α-Ca(BH₄)₂ (space group Fddd, #70)
functional: DD-r2SCANH
computed band-gap energy: 8.44 eV

ullmannite-type IrSbS
functional: DFT-r2SCAN
cell volume per atom: 18.7 Å³ per atom
observed: IrSbS (Pca21): volume 18.23 Å³/atom (diffraction)